Simulation summary

Compound  Symmetry  Case  Theory  Result  measured
Rb2Ag2TiSe4  C222  -  PBEsol  effective mass of electrons 0.79 m₀  -
tetragonal FeRh4ZnPb2  #123  -  HSE06  net magnetic moment μ 0.49 Bohr magnetons per atom  -
C6N12O16  P21/c  -  DD-PBE0  calculated band gap E_g 5.97 eV  -
Ba2TiPbO6  P4/mmm  -  WC  DOS near E_F (about ±0.2 eV) 0.178 states/eV per atom  -
orthorhombic perovskite PbZrO3  #55  -  evGW0@r²SCAN  calculated direct gap E_g,dir 3.806 eV  -
hexagonal TiMoPbC  #186  -  LDA  calculated band gap E_g 0.00 eV  -
YNiIn  Pnma  -  PET-OMat-S (machine-learned potential)  Debye temperature derived from elastic moduli 246.4 K  -
rhombohedral NiO  #166  +1.5% uniaxial strain along [1-100]  PBEsol+U  volume 8.7 Å3/atom  unstrained NiO (Fm-3m): volume 9.11 Å³/atom (diffraction)
monoclinic Sc6InBAl4N12  #8  -  r2SCAN  formation energy from the elements -1.46 eV per atom  -
LiAgC2  P-6m2  -  PBEsol  effective mass of electrons 0.30 m₀  -
tetragonal La2Ir4GeSi3  #115  -2.4% biaxial strain in the (001) plane  N12  E_strained − E_unstrained 17.73 meV per atom; average of the two in-plane principal stresses (tension taken as positive) -6.888 GPa  -
monoclinic Sr2Bi2O7  #12  on the lattice of Ba2Bi2O7  HSE06  onset energy of strong light absorption (abs. coeff. 10/μm) 2.806 eV; 589 nm reflectivity 12.73 %; refractive index at 589 nm 2.110; absorption index k at 589 nm 0.000; refractive index at 193 nm 1.823; absorption index k at 193 nm 0.629  -